Simulation summary

[DFT-PBEsol] monoclinic ordered Mg₀.₄Zn₀.₆O (Cm): average distance from Mg to its 4 nearest neighbors = 1.969 Å
[DFT (LDA)] tetradymite-type Sb2SeTe2 (R-3m), sheet, 3 layers: theoretical VBM–CBM gap = 0.23 eV; vs measured: bulk Sb2SeTe2 (R-3m): band gap = 0.34 eV (296 K, optical transmission)
[PET-MAD-S 1.6 (machine-learned potential)] rhombohedral VGe₂Sb (R3m): G_VRH = 22.90 GPa, Hill Young's modulus EH = 60.22 GPa, c11 = 92.91 GPa, c12 = 30.87 GPa, c13 = 39.13 GPa, c33 = 84.38 GPa
[PBE+D3(BJ)] SiS2-type beryllium iodide: theoretical VBM–CBM gap = 3.78 eV
[DFT-PBEsol] AgCuSn (I4/mmm), (001) surface, 12.6 Å film: electron work function = 4.43 eV
[DFT-r2SCAN] Ga5AlN6 (R3): length of lattice vector a = 5.498 Å, unit-cell edge length c = 15.48 Å
[DFT-r2SCAN] polar orthorhombic zirconia, V_{O}[0] (3-fold site), 24 atoms/cell: average outward displacement of the defect's nearest neighbors = 0.011 Å, maximum displacement of a host atom from its unrelaxed position = 0.078 Å
[PBE+D3(BJ)] rhombohedral PbHfNP (R3m): ΔHf = -0.62 eV per atom
[HSE06@PBE] trigonal Ga₂AlP₂As (112̄0) (P3m1), 5.9-Å-thick slab: electron affinity χ = 4.82 eV
[DFT-PBEsol] tetragonal ordered CdS₀.₅Se₀.₅ (P4/nmm): average volume per atom = 21.0 Å³/atom
[HSE06+D3(BJ)] ordered Mg₀.₅Zn₀.₅Cl₂, Cu_{Zn} in a sheet, Cu doping level: 25%: theoretical largest Eg near the Fermi energy = 3.073 eV, theoretical E_LUMO − E_HOMO = 2.928 eV, total magnetic moment per cell = 1 μ_B, maximum atom-resolved spin moment = 0.657 μ_B
[DFT (LDA)] delta-TiH2 (Fm-3m), F substituting for H, 1 in 16: N(E) within ~0.4 eV of EF = 0.548 states/eV per atom
[AM05] Ta2Nb2AsP3 (Pmm2), Si substituting for P (next to 6 Nb), 16.7% Si (remark: doubtful): N(E) within ~0.4 eV of EF = 0.329 states/eV per atom
[DFT-PBE] monoclinic AlBP₂ (C2/m): ΔHf = -0.22 eV per atom
[PET-OMAD-S (machine-learned potential)] TaNbN2 (Imm2), (100) surface, 8.8 Å film: surface energy = 2.95 J/m^2
[DFT-PBE] CuIn2O4 (Fd-3m), neutral Cu vacancy, 28-atom cell: N(E) within ~0.4 eV of EF = 0.562 states/eV per atom, DOS spin polarization near EF = -65.17 %, total magnetic moment per cell = 5 μ_B, maximum atom-resolved spin moment = 0.806 μ_B
[MACE-MPA-0+D3(BJ) (machine-learned potential)] ScAlSe3 (P3m1): ΔHf = -1.27 eV per atom
[HSE06+D3(BJ)] trigonal ordered K₅AuAs₀.₅P₁.₅ (P3m1): theoretical VBM–CBM gap = 1.19 eV
[WC] hcp hafnium (0001) (P6₃/mmc), 17.7-Å-thick slab: electron work function = 4.44 eV; vs measured: Hf (P63/mmc): work function = 3.53 eV (Richardson plot, bulk metal, thermionic emission)
[DFT-PBEsol] monoclinic In₆P₄SbAs (Pm): average volume per atom = 27.3 Å³/atom
[DFT-PBEsol] orthorhombic Fe₃CoNi₄B₄ (Amm2): net spin moment = 0.48 μ_B/atom
[SevenNet-l3i5 (machine-learned potential)] InGaN2 (R3m), neutral N vacancy (next to 3 Ga and 1 In), 28-atom cell, from the pure elements: E_f = 2.77 eV
[GFN1-xTB (tight binding)] cubic ordered Sn₀.₃₇₅Si₀.₁₂₅Ge₀.₅ (P4̄3m): ΔE_mix vs. F4̄3m SiGe and F4̄3m SnGe = -22.76 meV atom⁻¹
[DFT-r2SCAN] NbCrGe (P-62m), (10-10) surface, 5.8 Å film (remark: doubtful): N(E) within ~0.2 eV of EF = 0.882 states/eV per atom
[PET-MAD-S 1.6 (machine-learned potential)] cubic tantalum (Ta) (Im3̄m): G_VRH = 35.75 GPa, Hill Young's modulus EH = 98.62 GPa, c11 = 166.5 GPa, c12 = 121.1 GPa, c44 = 48.48 GPa; vs measured: shear modulus = 70 GPa, Young's modulus = 186 GPa (bulk), C11 = 261 GPa (cubic, single crystal, 298 K, adiabatic), C12 = 161 GPa (single crystal, 300 K), C44 = 82.5 GPa (at 25 °C, by ultrasonic pulse superposition, on a single crystal)
[PBE+D3(BJ)] monoclinic AsNbS₄ (Cm): N(E) within ~0.2 eV of EF = 0.159 states/eV per atom
[MACE-MPA-0 (machine-learned potential)] Zr4WC5 (R-3m), neutral Zr interstitial, 30-atom cell, from the pure elements: E_f = 5.30 eV
[HSE06@PBE] orthorhombic CaCl2 (Pnnm): theoretical VBM–CBM gap = 7.15 eV; vs measured: band gap = 10.5 eV (single crystal, XPS and quantum yield)
[DFT (LDA)] trigonal NbWS₃Se (P3m1), Nb_{Se}[0], 24-atom supercell at +2% equibiaxial strain parallel to (0001), pure elements as reservoirs (remark: doubtful: it includes the strain energy of another functional's geometry): E_f = 2.74 eV
[DFT-r2SCAN] α-tellurium dioxide, Fᵢ[0], 24 atoms/cell: maximum displacement of a host atom from its unrelaxed position = 1.065 Å
[DFT-PBEsol] monoclinic Mg₂ZnO₃ (P2₁/m): length of lattice vector a = 5.174 Å, unit cell dimension b = 2.996 Å, unit-cell edge length c = 7.329 Å, density = 4.735 g/cm^3, mean nearest-neighbor separation = 2.104 Å, cell angle beta (conventional cell) = 90.07 deg
[DFT-PBE] wurtzite cadmium sulfide (P6₃mc), In_{Cd}, 1/18 substitution: ΔE_sub = 0.80 eV